Calculations on Ba₂PbTiO₆ (barium lead titanium oxide) [#225] with SevenNet-l3i5 (machine-learned potential) (remark: without LO-TO splitting) yield an ω_max(Γ) of 687 1/cm. With PBE+D3(BJ), we obtain for antimony sulfoiodide (SbSI) [#11] (uniaxial [100] strain of -0.5%) a strain energy Es of 0.079 meV/atom and an applied uniaxial stress (σ > 0 for tension) of -0.145 GPa. Calculations on silver tantalate (AgTaO₃) [#167] (uniaxial [1-100] strain of +4.5%) with PBEsol yield a length of lattice vector a of 5.659 Å, a lattice parameter c of 13.35 Å, a volumetric mass density of 9.295 g/cm³, a ⟨dNN⟩ of 2.065 Å, a distance from silver to the closest atom in its first coordination shell of 2.344 Å and a distance from silver to the furthest atom in its first coordination sphere of 2.362 Å. Measurements on unstrained AgTaO3 (perovskite type) find a density of 9.244 g/cm³ (X-ray cell volume). Calculations on copper indium oxide (CuInO₂) [#99] (external pressure of 4 GPa) with PBE yield a dilatation ΔV/V of -8.675 %. With r2SCAN, we obtain for R8 silicon [#148] (uniaxial [0001] strain of +1%) (remark: without LO-TO splitting) an ω_max(Γ) of 476 1/cm. Experimentally, unstrained Si (diamond cubic, Fd-3m) has a highest zone-centre phonon of 520 cm⁻¹ (single crystal, micro-Raman). With PBE, we obtain for PbGe₂SiO₈ [#5] (uniaxial [100] strain of +1%) (remark: doubtful) a directionally averaged hole effective mass (harmonic mean) of 4.413 m0. Calculations on intermetallic Au₃In₄Sn₂ [#156] with TPSS yield a V/N of 24.5 Å^3/atom. With MACE-MPA-0+D3(BJ) (machine-learned potential), we obtain for lanthanum lutetium oxide (LaLuO₃) [#164] (external pressure of 6 GPa) a V/N of 13.6 Å^3/atom.